DFT results

| crystal | symmetry | case | functional | remark | result | observed |
|---|---|---|---|---|---|---|
| InMoO4F | C2/m | at 6 GPa | HSE | - | calculated energy gap 5.16 eV | - |
| ZrCo2P2 | P-3m1 | - | r²SCAN | - | density of states within about 0.2 eV of the Fermi energy 0.811 states/eV per atom; ħω_p (directional average) 4.062 eV; ω_p (basal plane) 3.859 eV; ω_p ∥ c 4.440 eV; directionally averaged resistivity–mean free path product 10.03 10⁻¹⁶ Ω m²; resistivity–mean free path product in the basal plane 10.75 10⁻¹⁶ Ω m² | - |
| BaLiSi | P63/mmc | - | GGA-PBEsol | - | calculated energy gap 0.00 eV | - |
| Ag3 Ca1 Sr2 | P4/mmm, No. 123 | - | GGA-PBEsol | - | density of states within about 0.2 eV of the Fermi energy 0.754 states/eV per atom; G_VRH 15.12 GPa; Hill-averaged Young's modulus 39.64 GPa; stiffness matrix element C11 49.77 GPa; stiffness matrix element C12 25.41 GPa; stiffness matrix element C13 28.34 GPa | - |
| Cd1 La1 | Cmcm, No. 63 | - | HSE | - | mean atomic volume 30.8 A^3/atom | Cd1 La1 (Pm-3m): volume 29.66 Å³/atom (diffraction) |
| Hg1 Ta3 | Pm-3n, No. 223 | - | rev-vdW-DF2 | - | calculated energy gap 0.00 eV | - |
| As1 P1 Ru4 Si2 Sr2 | Amm2, No. 38 | -3% strain applied along the [010] axis | GGA-PBEsol | - | calculated energy gap 0.00 eV | - |
| Cu4 Te4 Ti1 | I-42m, No. 121 | pressure: 8 GPa | HSE | - | calculated lowest direct band-gap energy E_dir 1.884 eV | - |
| LaMoN3 | Cmcm | - | GGA-PBEsol | doubtful | static relative permittivity 27.6 | - |
| Ba1 Cu2 Ge2 Sc1 | P-3m1, No. 164 | - | PET-OMat-S (machine-learned potential) | - | stiffness matrix element C44 31.87 GPa; isotropic Poisson ratio (VRH) 0.237; longitudinal sound velocity v_l (polycrystalline) 4.534 km s⁻¹; polycrystalline shear wave velocity 2.662 km s⁻¹; Debye characteristic temperature from elastic data 318.1 K | - |
| Hg1 Mg2 Se6 Zn3 | P3m1, No. 156 | lattice parameters set to Mg2HgZn3S6 values | N12-SX | - | calculated lowest direct band-gap energy E_dir 1.858 eV | - |
| Al1 As2 In2 N1 | I-4m2, No. 119 | biaxially strained by +0.5% in the (001) plane | GGA-PBEsol | - | mean atomic volume 21.8 A^3/atom | - |